{"formula": "SrCu3InSe4", "sg": "Ama2", "xc": "PBE0", "calculated lowest direct bandgap [eV]": 2.402}
{"formula": "Bi2CuAgO4", "sg": "P-6m2", "xc": "B3PW91", "calculated lowest direct bandgap [eV]": 3.014}
{"formula": "Ta2O5", "sg": "I4/mmm", "xc": "r2SCAN0", "calculated lowest direct bandgap [eV]": 4.080, "measured": "Ta2O5 (Amm2): band gap 4.0 eV (powder, diffuse reflectance)"}
{"formula": "AgNa2AsS4", "sg": "Pmn21", "xc": "rev-vdW-DF2", "calculated lowest direct bandgap [eV]": 1.473}
{"formula": "Zn3Ga2Se6", "sg": "R3", "case": "under biaxial strain of +1% in the (10-10) plane", "xc": "HSE06", "calculated lowest direct bandgap [eV]": 2.210}
{"formula": "K7AgO4", "sg": "Imm2", "xc": "DD-RSH-CAM", "calculated lowest direct bandgap [eV]": 2.717}
{"formula": "ScGe2SbTe5", "sg": "P3m1", "xc": "evGW0@PBEsol", "calculated lowest direct bandgap [eV]": 0.661}
{"formula": "Sr3Sb2O8", "sg": "R-3m", "case": "under biaxial strain of -1% in the (0001) plane", "xc": "TM", "calculated lowest direct bandgap [eV]": 2.891}
{"formula": "CaO2", "sg": "C2/c", "xc": "evGW0@r2SCAN", "calculated lowest direct bandgap [eV]": 7.026}
{"formula": "2H-YCuO2", "sg": "P63/mmc", "case": "(0001) in-plane biaxial strain of -4.5%, no out-of-plane cell relaxation", "xc": "evGW0@r2SCAN", "calculated lowest direct bandgap [eV]": 4.366, "median photon energy of the optical transitions [eV]": 9.003}
{"formula": "YLu2TaO7", "sg": "Cmcm", "case": "in the unit cell of LaLu2TaO7", "xc": "PBEsol", "calculated lowest direct bandgap [eV]": 3.310}
{"formula": "BaCd2P2", "sg": "P-3m1", "xc": "HSE06@PBE", "calculated lowest direct bandgap [eV]": 1.395, "measured": "band gap 1.46 eV (powder, photoluminescence)"}
{"formula": "BaNaAlF6", "sg": "P312", "case": "at p = 1.5 GPa", "xc": "DSH", "calculated lowest direct bandgap [eV]": 13.07}
{"formula": "Ga2SeSTe", "sg": "Cc", "case": "applied [010]–[001] shear of +4.5%", "xc": "B1WC", "calculated lowest direct bandgap [eV]": 2.709, "median photon energy of the optical transitions [eV]": 5.949}
{"formula": "SrTlO6I", "sg": "P312", "case": "ε_[1-100] = -2%, uniaxial", "xc": "HSE06", "calculated lowest direct bandgap [eV]": 3.447, "strain-induced change in total energy [meV atom⁻¹]": 2.186, "longitudinal stress in uniaxial tension (+) or compression (−) [GPa]": -2.233}
{"formula": "HfTiS3Se", "sg": "Cm", "case": "+1.8% shear strain between [001] and [010]", "xc": "r2SCANh", "calculated lowest direct bandgap [eV]": 0.948}
{"formula": "InBr3", "case": "two-dimensional crystal", "xc": "HSE06", "calculated lowest direct bandgap [eV]": 4.269}
{"formula": "Ba2SBr2", "sg": "R-3m", "xc": "BEEF-vdW", "calculated lowest direct bandgap [eV]": 3.600}
{"formula": "C4H4Cl2", "sg": "P-1", "xc": "evGW@r2SCAN", "calculated lowest direct bandgap [eV]": 6.350}
{"formula": "Au2TiF6", "sg": "P-31m", "xc": "r2SCAN", "calculated lowest direct bandgap [eV]": 1.264}
{"formula": "monoclinic Ba2BiTaO6", "case": "ε_[100] = -1%, uniaxial", "xc": "HSE06", "calculated lowest direct bandgap [eV]": 3.485, "measured": "Ba2BiTaO6 (R-3): band gap 3.2 eV (film, 40 nm, optical absorption)"}
{"formula": "K2Te5", "sg": "C2/m", "xc": "PBEsol", "remark": "doubtful: the gap is so narrow that the bands may be crossed or inverted", "calculated lowest direct bandgap [eV]": 0.389}
{"formula": "Sb2Te3", "sg": "P-3m1", "case": "+3% strain along [1-100], no Poisson relaxation", "xc": "r2SCAN+D3(BJ)", "calculated lowest direct bandgap [eV]": 0.372}
{"formula": "BaPdSe2O6", "sg": "C2/c", "xc": "WC", "calculated lowest direct bandgap [eV]": 1.908}